Calculated properties

At the DFT (LDA) level, GeHfO8Si2 [C2, No. 5] (remark: doubtful: it includes the strain energy of another functional's geometry) shows a formation energy from the elements of -2.80 eV atom⁻¹.
At the PET-OMat-S (machine-learned potential) level, HfO8SnZr2 [I-42m, No. 121] shows a mean atomic volume of 11.6 A^3/atom.
According to LDA (VWN), AuF3Mg [Pm-3m, No. 221] has an average DOS within approximately ±0.2 eV of the Fermi level of 0.747 states/eV per atom.
At the DFT-PBE level, NiRuCuAl [F-43m] shows a mean atomic volume of 12.7 A^3/atom.
According to WC, GeSc2Se2Te2 [Imm2] (remark: doubtful: the gap is so narrow that the bands may be inverted) has a m_h* (harmonic average over directions) of 0.249 m_e.
At the optB88-vdW level, rocksalt HfN (-1.2% biaxial strain parallel to (001)) shows a mean atomic volume of 11.3 A^3/atom. Experimentally, unstrained HfN (Fm-3m) has a volume of 11.53 Å³/atom (diffraction).
At the DFT (LDA) level, Te2Zr [P-3m1, No. 164] shows a theoretical electronic band gap of 0.00 eV.
According to DFT-PBE, AuCuSn2 [P-3m1] has a formation energy from the elements of -0.12 eV atom⁻¹.
At the revPBE level, Ge3O8Pb [Cmmm, No. 65] shows a formation energy from the elements of -1.14 eV atom⁻¹.
According to PET-OMAD-S+D3(BJ) (machine-learned potential), LaO12Pb3Ta3 [R3m, No. 160] (+1% axial strain in the [0001] direction) has a mean atomic volume of 13.1 A^3/atom.
According to DFT-PBEsol, GeTi [Pm-3m, No. 221] has a theoretical electronic band gap of 0.00 eV.
According to DFT-PBE, FeSi2 [Fmmm, No. 69] has a theoretical electronic band gap of 0.00 eV. As measured, FeSi2 (orthorhombic β, Cmce) has a band gap of 0.85 eV (298 K, direct).
According to DFT-PBE, D1a MoNi4 has a lattice constant a of 5.731 Å, a unit cell dimension c of 3.558 Å, a mass per unit volume of 9.397 g/cm^3, an avg. NN distance r_NN of 2.537 Å, a distance from nickel to the closest atom in its first coordination shell of 2.535 Å and a distance from Ni to its farthest first-shell neighbor of 2.567 Å. Measurements on it find a = 5.72, c = 3.56 Å (D1a).
At the HSE03 level, NaMnO2 [P-1] (+1% uniaxial strain along [001]) shows a magnetic moment per atom of 0.00 μB/atom.
According to DFT-PBE, Mg3PbF8 [Pm-3m] has a formation energy from the elements of -3.02 eV atom⁻¹.
At the SevenNet-l3i5 (machine-learned potential) level, SnSiGe2 [Pm] (+4.5% shear strain between [001] and [010]) shows an elastic strain energy of 3.829 meV per atom and a shearing stress of 1.078 GPa.
According to DFT (LDA), Ge2SbScTe5 [P3m1, No. 156] (remark: doubtful: the gap is so narrow that the bands may be inverted) has a m_h* (harmonic average over directions) of 0.071 m_e.
According to DFT-PBEsol, CdSe2Zn [R3m, No. 160] has a mass per unit volume of 5.523 g/cm^3, an avg. NN distance r_NN of 2.491 Å, a lattice constant a of 4.135 Å, a unit cell dimension c of 20.45 Å and a mean bond length between the Se site and its 4 nearest neighbours of 2.543 Å.
At the SevenNet-0 (machine-learned potential) level, CoFe2Mn2Ni3 [P4mm, No. 99] (at 5 GPa) shows a mean atomic volume of 10.5 A^3/atom.
According to DFT-PBEsol, NbO6TaTl2 [P4/mmm, No. 123] (+3% axial strain in the [110] direction) has a lattice constant a of 4.072 Å, a unit cell dimension c of 8.033 Å, a mass per unit volume of 9.716 g/cm^3, an avg. NN distance r_NN of 2.181 Å, a distance from oxygen to the closest atom in its first coordination shell of 2.006 Å and a distance from O to its farthest first-shell neighbor of 2.036 Å.
At the PBE+D3(BJ) level, Mo2Se7Ta2Te [P3m1, No. 156] shows a lowest zone-center optical phonon frequency (negative if imaginary) of 15.40 1/cm.
According to DFT-PBEsol, HfO6SnZn2 [P2_1/c, No. 14] (under biaxial strain of +3% in the (010) plane, other dimensions fixed) has a theoretical direct gap E_g,dir of 1.946 eV.
According to MACE-MPA-0 (machine-learned potential), GeSeSnTe [R3m, No. 160] (remark: without LO-TO splitting) has a highest optical phonon frequency at Γ of 168 1/cm.
At the r²SCAN+D3(BJ) level, YNbSe2Te2 [P-6m2] (at 4 GPa) shows a volumetric strain of -8.051 %.
According to MACE-MPA-0 (machine-learned potential), HfSe8Ti3 [Cmmm, No. 65] (remark: without LO-TO splitting) has a highest optical phonon frequency at Γ of 190 1/cm.
At the DFT-PBE level, B6Ca [Pm-3m, No. 221] shows a mass per unit volume of 2.447 g/cm^3, an avg. NN distance r_NN of 1.869 Å, a lattice constant a of 4.145 Å and a mean bond length between the Ca site and its 24 nearest neighbours of 3.048 Å. In experiments on B6Ca (Pm-3m), the density is 2.45 g/cm³ and a = 4.144 Å (B6Ca type).
According to DFT-PBEsol, CaF2-type Al2Pt has an average DOS within approximately ±0.2 eV of the Fermi level of 0.395 states/eV per atom and a ⟨v_F⟩ of 9.854 10⁵ m/s.
At the DFT-r2SCAN level, CsCl-type RuZr shows a mean atomic volume of 17.3 A^3/atom. In the lab, RuZr (Pm-3m) shows a volume of 17.16 Å³/atom (diffraction).
At the DFT-PBEsol level, O4SiTi [P6_3, No. 173] (constrained to the GeSiO4 lattice) shows a theoretical electronic band gap of 4.24 eV.
According to AM05, SbSe5Ta [I4mm, No. 107] (at 20 GPa) has a theoretical electronic band gap of 0.00 eV.
According to DFT-PBEsol, AlAs2B3N2 [P3m1, No. 156] has an average DOS within approximately ±0.2 eV of the Fermi level of 0.038 states/eV per atom.
At the DFT-PBE level, rock-salt EuS [Fm-3m] (+1.6% uniaxial strain along [111]) shows a lattice constant a of 5.850 Å, a mass per unit volume of 6.106 g/cm^3, an avg. NN distance r_NN of 2.925 Å, a distance from europium to the closest atom in its first coordination shell of 2.925 Å, a distance from Eu to its farthest first-shell neighbor of 2.925 Å and a strain averaged over the two transverse directions of -0.417 %. In the lab, unstrained EuS (NaCl type, Fm-3m) shows a = 5.95 Å. In the lab, unstrained EuS (cubic, Fm-3m) shows a density of 5.7 g/cm³.